{"formula": "ordered CGe2.5Si2.5", "sg": "Pm, No. 6", "xc": "PBEsol", "volume [Å³/atom]": 18}
{"formula": "HfGeO4", "sg": "P-421m, No. 113", "xc": "PBEsol", "volume [Å³/atom]": 11, "measured": "HfGeO4 (I41/a): volume = 10.34 Å³/atom (diffraction)"}
{"formula": "fluorite-type LuH2", "sg": "Fm-3m", "case": "-0.75% biaxial strain in the (110) plane", "xc": "r²SCAN+D3(BJ)", "volume [Å³/atom]": 10, "measured": "unstrained LuH2 (Fm-3m): volume = 10.62 Å³/atom (diffraction)"}
{"formula": "rutile GeO2", "xc": "revTPSS", "volume [Å³/atom]": 9, "measured": "volume = 9.26 Å³/atom (diffraction)"}
{"formula": "AlCd2", "sg": "I4/mmm, No. 139", "xc": "PET-OMat-S (machine-learned potential)", "volume [Å³/atom]": 21}
{"formula": "Na2SiO3", "sg": "Cmc21", "case": "-1.2% biaxial strain in the (010) plane", "xc": "PET-MAD-S 1.6 (machine-learned potential)", "volume [Å³/atom]": 13, "measured": "unstrained Na2SiO3 (Cmc21): volume = 12.58 Å³/atom (diffraction)"}
{"formula": "ordered Sn0.375Ge0.625", "sg": "P3m1, No. 156", "case": "[1-100] axis strained uniaxially by +2%", "xc": "PET-OMat-S+D3(BJ) (machine-learned potential)", "volume [Å³/atom]": 28}
{"formula": "ordered W0.5Mo0.5", "sg": "Cmmm, No. 65", "case": "(100) in-plane biaxial strain of +1%", "xc": "PBE", "volume [Å³/atom]": 16}
{"formula": "Al2YScN4", "sg": "P4/mmm, No. 123", "xc": "SCAN", "volume [Å³/atom]": 11}
{"formula": "HfNb5C3N3", "sg": "Cm", "xc": "PBEsol", "volume [Å³/atom]": 11}
{"formula": "NaCuSe", "sg": "P4/nmm", "case": "-1.2% uniaxial strain along [110]", "xc": "PET-MAD-S 1.6 (machine-learned potential)", "volume [Å³/atom]": 19, "measured": "unstrained NaCuSe (P4/nmm): volume = 19.11 Å³/atom (diffraction)"}
{"formula": "Hf2As2S", "sg": "P-3m1, No. 164", "xc": "PBE", "volume [Å³/atom]": 24}
{"formula": "AlCr2As", "sg": "P21, No. 4", "case": "(100) in-plane biaxial strain of -3%", "xc": "PET-OMat-S (machine-learned potential)", "volume [Å³/atom]": 13}
{"formula": "Ta2O5", "sg": "Cmmm, No. 65", "case": "(100) in-plane biaxial strain of -0.5%", "xc": "PBE", "volume [Å³/atom]": 14, "measured": "unstrained Ta2O5 (Pmmm): volume = 12.73 Å³/atom (diffraction)"}
{"formula": "Ni2PtFe", "sg": "Pmm2, No. 25", "xc": "SevenNet-0 (machine-learned potential)", "volume [Å³/atom]": 12}
{"formula": "NiSi3P4", "sg": "I-42m", "xc": "PET-OMAD-S (machine-learned potential)", "volume [Å³/atom]": 17, "measured": "volume = 17.22 Å³/atom (diffraction)"}